Hartree-Fock run on W3MoO12 (I4mm) (remark: doubtful) finished: extinction coefficient at 589 nm = 0.000
PBEsol+DMFT run on tetragonal FeAgCu2 (#119) finished: largest lasting moment of a d shell in the paramagnet = 2.564 μB, largest instantaneous moment of a d shell = 2.713 μB
Stillinger-Weber (force field) run on ZnS (P63mc), +1.2% uniaxial strain along [11-20] finished: volume = 19.8 Å³ per atom [measured: unstrained ZnS (10-layer polytype, P63mc): volume 19.76 Å³/atom (diffraction)]
PET-OMat-S (machine-learned potential) run on Cd2Hg3Te5 (I-4m2) finished: shear modulus (Hill average) = 14.03 GPa, Young's modulus (Hill average) = 36.88 GPa, elastic constant C11 = 56.47 GPa, elastic constant C12 = 15.71 GPa, elastic constant C13 = 27.51 GPa, elastic constant C33 = 43.68 GPa
r²SCAN run on orthorhombic ordered MgPt2Al0.5Ga1.5 (#42) finished: volume = 16.7 Å³ per atom
GGA-PBEsol run on monoclinic Co2Pt2Cu3 (#12) finished: longitudinal speed of sound in a polycrystal = 4.799 km/s, transverse speed of sound in a polycrystal = 2.383 km/s, elastic Debye temperature = 344.4 K
r²SCAN run on Rb2MgCdF6 (Fm-3m), -2% biaxial strain in the (001) plane finished: volume = 14.7 Å³ per atom
GGA-PBEsol run on monoclinic Ag4HgGe2S7 (#9) (remark: doubtful) finished: hole mass (harmonic mean over directions) = 0.290 m_e
r²SCAN run on rhombohedral In4BSb2As3 (#160) finished: density of states within about 0.2 eV of the Fermi level = 0.111 states/eV per atom
SevenNet-l3i5 (machine-learned potential) run on tetragonal Y4Rh2Co2BC (#139), -1.5% uniaxial strain along [001], other dimensions held finished: energy relative to the unstrained cell = 4.903 meV/atom, uniaxial stress, positive in tension = -5.848 GPa
PBEsol+DMFT run on monoclinic CoPdNi4 (#12), -1.5% uniaxial strain along [100] finished: calculated band gap = 0.00 eV
r²SCAN run on monoclinic ordered Cd0.125Hg0.375Mg0.5S0.25Se0.75 (#8), +2% uniaxial strain along [010], other dimensions held finished: calculated smallest direct gap = 0.634 eV
r²SCAN run on triclinic ordered OsSbTe0.5S0.5 (#2), -3.6% uniaxial strain along [010], other dimensions held finished: hole mass (harmonic mean over directions) = 0.607 m_e, energy relative to the unstrained cell = 23.02 meV/atom, uniaxial stress, positive in tension = -10.20 GPa
PET-OMat-S (machine-learned potential) run on triclinic ordered Sr0.5Ca0.5Mg2Cu2 (#2) finished: lowest optical phonon at the zone centre (negative if imaginary) = 60.49 cm⁻¹
r²SCAN run on SrCrO2 (P4/mmm) (remark: not the ground state) finished: density of states within about 0.2 eV of the Fermi level = 0.220 states/eV per atom, mean Fermi velocity = 1.438 10⁵ m/s, spin polarisation near the Fermi level = 83.46 %, largest spin moment on one atom = 3.507 μB
GGA-PBEsol run on orthorhombic Li2Si3O7 (#57), -1.6% uniaxial strain along [100] finished: energy relative to the unstrained cell = 0.809 meV/atom, uniaxial stress, positive in tension = -1.336 GPa
r²SCAN run on V2CrIr9 (P4/mmm) finished: net magnetic moment = 0.15 μB per atom
r2SCAN+rVV10 run on Ba2LaRuO6 (P-1) finished: largest spin moment on one atom = 2.134 μB [measured: ordered moment 1.96 μB (powder, for Ru, neutron diffraction)]
GGA-PBEsol run on CuIn2Bi (R3m), at 1.5 GPa finished: density of states within about 0.2 eV of the Fermi level = 0.429 states/eV per atom, mean Fermi velocity = 9.335 10⁵ m/s
PET-OMat-S (machine-learned potential) run on tetragonal UCo5Si3 (#123) finished: shear modulus (Hill average) = 82.33 GPa, Young's modulus (Hill average) = 211.2 GPa, elastic constant C11 = 268.0 GPa, elastic constant C12 = 61.73 GPa, elastic constant C13 = 138.2 GPa, elastic constant C33 = 259.9 GPa
HSE06+D3(BJ) run on trigonal Sb2Se3 (#164) finished: calculated band gap = 0.23 eV [measured: Sb2Se3 (Pnma): band gap 1.2 eV (300 K)]
GGA-PBEsol run on orthorhombic BeCd3Se2Te2 (#25) finished: formation energy = -0.43 eV per atom
N12-SX run on tetragonal Ca2Ir4GaSi3 (#115) finished: density of states within about 0.2 eV of the Fermi level = 0.285 states/eV per atom
HLE17 run on CdSc2O4 (Fd-3m), at 4 GPa finished: hole mass (harmonic mean over directions) = 1.143 m_e